Simulation summary

Within PBEsol, a neutral Pt vacancy (V_Pt) in La₂PtZnGe₂ [P6̄m2] (24-atom cell) is found to have an average outward displacement of the defect's nearest neighbors of -0.015 Å and a largest host-atom relaxation distance of 0.025 Å.
Within LDA, a substitutional Sb impurity at the Te site (Sb_Te) in PtSeTe [P3m1] (1 in 9) (remark: doubtful: it includes the strain energy of another functional's geometry) is found to have a ΔE_sub of -0.11 eV.
K₄Sb₂O₅ [Amm2] was studied in optB88-vdW, where its mean atomic volume equals 21.1 Å3/atom.
Ga substituting for Zn (site 2 of 4) in MgZn2O3 [P3m1] (1 in 12) was studied in PBEsol, where its ΔE_sub equals -0.11 eV.
Within PBE0@PBE, a neutral S vacancy (V_S) (site 3 of 4) in Li₄GeSiS₆ [Cm] (36-atom cell) is found to have a calculated maximum gap around the Fermi energy of 3.443 eV and a calculated highest occupied to lowest unoccupied eigenvalue gap of 3.443 eV.
A neutral Hf vacancy (V_Hf) in barium hafnium sulfide [I4/mcm] (30-atom cell, from the pure elements) was studied in PBEsol (remark: doubtful), where its formation energy E_f equals 8.55 eV.
A (112̄0)-oriented surface of TaSi₃C₂Ge₂ [P3m1] (8.4 Å film) was studied in r2SCAN, where its DOS within ~0.2 eV of EF equals 0.272 states/eV per atom.
The (11-20) surface of MgZn3S2Se2 [P3m1] (8.0 Å film) was studied in PET-OMat-S (machine-learned potential), where its surface energy per unit area equals 0.30 J/m^2.
NiFe [P6̄m2] was studied in rSCAN, where its DOS within ~0.4 eV of EF equals 0.796 states/eV per atom, its spin polarisation in the vicinity of the Fermi level equals -66.77 % and its highest spin moment of any atom equals 2.712 μ_B. When NiFe (alloy, Fm-3m) is measured, the ordered moment is 2.6 μB (for Fe, neutron diffuse scattering).
Sn₂SO₃ [R3̄m] was studied in PBEsol, where its calculated band gap Eg equals 1.84 eV.
Bi₃SbTe₆ [Pm] was studied in r²SCAN+D3(BJ), where its mean atomic volume equals 34.5 Å3/atom.
Within optB88-vdW, a (010)-oriented surface of TaNbAsP [Imm2] (5.1 Å film) is found to have a DOS within ~0.2 eV of EF of 0.893 states/eV per atom.
Within PBE, a neutral N vacancy (site 4 of 4) in Ge3Si3N8 [C2] (28-atom cell) is found to have an average outward displacement of the defect's nearest neighbors of -0.084 Å and a largest host-atom relaxation distance of 0.258 Å.
NbMoN2 [P-6m2] was studied in PET-MAD-S 1.6 (machine-learned potential), where its ΔEf equals -0.88 eV/atom.
Within PBEsol, a (101̄0)-oriented surface of V₂WC₃ [P6̄2c] (8.5 Å film) is found to have a mean nearest-neighbour (NN) spacing of 2.029 Å, a geometric slab thickness excluding atomic radii of 6.915 Å and a shortest interatomic contact of 1.901 Å.
A (112̄0)-oriented surface of titanium arsenide [P6₃/mmc] (3.6 Å film) was studied in PBE, where its workfunction equals 4.87 eV.